| Compound | Space group | Case | expt. | Theory | Remark | net spin moment [μ_B/atom] |
|---|---|---|---|---|---|---|
| CsCl-type MnPd | - | (001) biaxial strain, ε_∥ = +2.4%, ε_⊥ = 0 | - | GGA-PBEsol | not the ground state | 2.21 |
| rhombohedral BiFeO3 | R3c | -2% biaxial strain in the (11-20) plane | BiFeO3 (perovskite): saturation moment per atom = 0.01 μB (in a saturating field, 5 K, weak ferromagnetism of canted antiferromagnet, epitaxial film, SQUID magnetometry) | PBEsol+SOC | - | 0.00 |
| MgMnCoPt | P-43m | - | - | HSE12 | - | 1.35 |
| Ti2Co7 | No. 12 | - | - | r2SCAN+rVV10 | doubtful | 1.06 |
| MnIr3Al2 | P4/mmm | - | - | r²SCAN | not the ground state | 0.73 |
| Y4Rh2Co2BC | No. 139 | -1% uniaxial deformation along [001] | - | GGA-PBEsol | - | 0.05 |
| Nb2MnAu9 | No. 123 | - | - | r2SCAN+SOC | - | 0.39 |
| TaMoCo5Pt | C2 | - | - | r²SCAN | - | 0.49 |
| L12-ordered CrPt3 | - | - | net moment = 0.63 μB/atom (from the magnetisation, on an annealed alloy) | HSE06 | - | 0.78 |
| TiNbO4 | No. 119 | - | - | r²SCAN | - | 0.13 |
| CrMoN2 | P4/mmm | - | - | HSE06 | doubtful | 0.27 |
| MnGeSb2O8 | Cmmm | - | - | r2SCAN+rVV10 | not the ground state | 0.41 |
| SrSn2NiF8 | No. 10 | - | - | r²SCAN | - | 0.17 |
| Fe3IrN | No. 221 | - | - | r²SCAN | - | 1.89 |
| Fe2Pt3Ni2 | No. 8 | - | - | GGA-PBEsol | - | 1.12 |
| Na2Fe2OSe2 | No. 139 | two-up, two-down spin sequence | - | BLYP | - | 0.00 |